With HSE06, we obtain for InAuTe2 [P1, no. 1] (under biaxial strain of +1.6% in the (001) plane) a cell volume per atom of 34 A^3/atom.

With r²SCAN, we obtain for NbTiZr2Ge2 [P-4m2, no. 115] a cell volume per atom of 18 A^3/atom.

Calculations on VW2S5Te [Cm, no. 8] with rVV10 yield a cell volume per atom of 20 A^3/atom.

Calculations on Hf2SrBa3S8 [C2, no. 5] with HISS yield a cell volume per atom of 30 A^3/atom.

With PBEsol, we obtain for MnCrB2 [Amm2] a cell volume per atom of 8 A^3/atom.

With PET-MAD-S 1.6 (machine-learned potential), we obtain for YAgTe2 [P-3m1] a cell volume per atom of 29 A^3/atom.

With PBEsol, we obtain for SnTi4MgC2 [P-6m2, no. 187] a cell volume per atom of 15 A^3/atom.

Calculations on In4ZnCdO8 [R3m, no. 160] (under biaxial strain of +1.6% in the (0001) plane) with r²SCAN yield a cell volume per atom of 13 A^3/atom.

Calculations on zincblende MgTe with r²SCAN yield a cell volume per atom of 34 A^3/atom. In experiments on MgTe (P63mc), the volume is 33.00 Å³/atom (diffraction).

With PBEsol, we obtain for K2LaBiSe4 [P2/m] a cell volume per atom of 31 A^3/atom.

With PBEsol, we obtain for Hg7SeTe6 [R3m, no. 160] a cell volume per atom of 34 A^3/atom.

Calculations on Br3F [Cmc21] with PBEsol+D3 yield a cell volume per atom of 25 A^3/atom.

Calculations on Rb2NaInF6 [Fm-3m] with r²SCAN yield a cell volume per atom of 16 A^3/atom.

Calculations on ZnBeTe2 [Pmn21, no. 31] with r²SCAN yield a cell volume per atom of 25 A^3/atom.

With MACE-MPA-0 (machine-learned potential), we obtain for Al3NPAs [P3m1, no. 156] a cell volume per atom of 18 A^3/atom.

Calculations on WVHf [P4/nmm, no. 129] with vdW-DF2 yield a cell volume per atom of 18 A^3/atom.